DFT results

PET-OMat-S (machine-learned potential) run on GeSb2SeTe3 (space group Imm2) finished: V/N = 32.6 Å³/atom
GGA-PBEsol run on GaAlNP (space group P3m1) finished: V/N = 15.4 Å³/atom
rigid-ion Morse (force field) run on ZrSi₂O₆ (space group C222), 1.5 GPa finished: V/N = 17.5 Å³/atom
WC run on ordered Ta₀.₅Nb₀.₅Al₃ (space group Cmmm) finished: V/N = 15.7 Å³/atom
GGA-PBEsol run on SrTl (space group Pm-3m) finished: V/N = 32.6 Å³/atom; vs experiment: volume = 32.92 Å³/atom (diffraction)
PET-MAD-S 1.6 (machine-learned potential) run on AgHgIn₆ (space group P-6m2) (remark: doubtful: it relaxed to a cell whose proportions differ from the given one's by over 8%) finished: V/N = 24.4 Å³/atom
PBE+U run on EuBrI (space group Pnma) finished: V/N = 33.9 Å³/atom; vs experiment: volume = 32.41 Å³/atom (293 K, diffraction)
r²SCAN run on Cs₂NaYCl₆ (space group Fm-3m), 1 GPa finished: V/N = 29.6 Å³/atom; vs experiment: Cs2NaYCl6 (Fm-3m) at ambient pressure: volume = 30.97 Å³/atom (diffraction)
CHGNet 0.3.0 (machine-learned potential) run on TaNbO5 (space group C2/m), at 6 GPa finished: V/N = 13.9 Å³/atom
PBEsol+D3(BJ)-ATM run on ZrGeO₄ (space group I-4m2), +4.5% equibiaxial strain in (110) finished: V/N = 12.7 Å³/atom; vs experiment: unstrained ZrGeO4 (I41/a): volume = 10.41 Å³/atom (diffraction)
GGA-PBEsol run on TiAu₂ (space group I4/mmm) finished: V/N = 16.4 Å³/atom; vs experiment: volume = 16.74 Å³/atom (diffraction)
PET-MAD-S 1.6 (machine-learned potential) run on Bi (space group P6₃/mmc) finished: V/N = 31.2 Å³/atom; vs experiment: Bi (R-3m): volume = 35.38 Å³/atom (diffraction)
PBE+D3(BJ) run on PtTe2 (space group P-3m1), -2% biaxial strain in the (10-10) plane finished: V/N = 23.5 Å³/atom; vs experiment: unstrained PtTe2 (P-3m1): volume = 24.43 Å³/atom (diffraction)
PET-OMat-S (machine-learned potential) run on ordered AlAs₀.₅Sb₀.₅ (space group Pmn2₁) finished: V/N = 26.7 Å³/atom
PET-OMAD-S (machine-learned potential) run on In2Al2PSb3 (space group R3m) finished: V/N = 29.3 Å³/atom
r²SCAN run on breithauptite (NiSb) (space group P63/mmc), +2% biaxial strain in the (0001) plane finished: V/N = 17.5 Å³/atom; vs experiment: unstrained NiSb (P63/mmc): volume = 17.22 Å³/atom (diffraction)
PET-OMat-S (machine-learned potential) run on BeLa₂Sb₂S (space group P-6m2) finished: V/N = 34.9 Å³/atom
r²SCAN run on Al₃Fe (space group Pm-3m) (remark: doubtful) finished: V/N = 13.3 Å³/atom
GGA-PBE run on bcc Ta finished: V/N = 18.2 Å³/atom; vs experiment: volume = 18.06 Å³/atom (diffraction)
r²SCAN run on FeB-type TiSi (space group Pnma), -1.6% uniaxial strain along [010] finished: V/N = 14.7 Å³/atom
GGA-PBE run on Rh₂S₃ (space group R-3c), 3 GPa finished: V/N = 16.2 Å³/atom; vs experiment: Rh2S3 (Pbcn) at ambient pressure: volume = 15.54 Å³/atom (diffraction)
GGA-PBE run on HfZrSe4 (space group P-4m2) finished: V/N = 24.2 Å³/atom
r²SCAN run on Ga₅AlN₆ (space group P3m1), -1.2% equibiaxial strain in (10-10) finished: V/N = 11.0 Å³/atom
SevenNet-l3i5+D3(BJ) (machine-learned potential) run on Ca₂TiSnO₆ (space group P4/mmm) finished: V/N = 12.4 Å³/atom